Within DFT-PBEsol, NaLiPd6 (space group C2/m) (+2% biaxial strain parallel to (001)) is found to have a density of states N(E) averaged over approximately EF ± 0.2 eV of 1.111 states/eV per atom, a strain energy per atom of 4.791 meV atom⁻¹ and an average in-plane stress (tensile positive) of 2.681 GPa.
double perovskite Ca2MnReO6 (space group P21/c) was studied in DFT (r2SCAN), where its total magnetic moment per atom equals 0.40 μB/atom.
Experimentally, NaTaO3 (orthorhombic perovskite, Pnma) at ambient pressure has a band gap of 4.0 eV. NaTaO3 (space group P4/mbm) (at 8 GPa) was studied in DFT-PBE, where its calculated band gap equals 2.43 eV.
cubic antiperovskite trisodium oxybromide was studied in DFT (r2SCAN), where its effective mass of electrons equals 0.32 mₑ.
Within MACE-MPA-0 (machine-learned potential), AlLuO3 (space group P3m1) is found to have an atomic volume of 12.4 Å^3/atom.
Within DFT-PBE, TiMoCoAu (space group P4mm) (-1.6% biaxial strain parallel to (001)) is found to have a strain component in the direction normal to (001) of 2.171 %.
PdIn (space group Pm-3m) was studied in DFT-PBEsol, where its density of states N(E) averaged over approximately EF ± 0.2 eV equals 0.365 states/eV per atom and its average band velocity magnitude at EF equals 9.661 10⁵ m/s.
Experimentally, Mo (Im-3m) has a volume of 15.59 Å³/atom (diffraction). Mo (molybdenum) (space group Im-3m) was studied in DFT-PBEsol, where its atomic volume equals 15.3 Å^3/atom.